First-principles data

We ran PET-OMAD-S (machine-learned potential) on Nb3V3As2 in R32 and found that its mean atomic volume is 14.7 Å³ per atom.

When CoNiPd2Si8 in Pmmm, #47 is calculated with SevenNet-0 (machine-learned potential), the mean atomic volume is 14.8 Å³ per atom.

We ran SevenNet-0 (machine-learned potential) on Cd3ZnTe3Se in R3m, #160 and found that its mean atomic volume is 32.9 Å³ per atom.

We ran MACE-MPA-0 (machine-learned potential) on Y2ScInN4 in Cm and found that its mean atomic volume is 13.5 Å³ per atom.

When GeSSe in P3m1, #156 is calculated with PET-OMat-S+D3(BJ) (machine-learned potential), the mean atomic volume is 21.2 Å³ per atom.

When Li2Ga2AlGe in P1, #1 is calculated with DFT (PBE), the mean atomic volume is 18.2 Å³ per atom.

When diamond-cubic germanium is calculated with DFT (PBEsol), the mean atomic volume is 22.8 Å³ per atom. Experimentally, it has a volume of 22.64 Å³/atom (298 K, diffraction).

We ran SevenNet-0 (machine-learned potential) on InGa2AlO6 in Cm and found that its mean atomic volume is 11.5 Å³ per atom.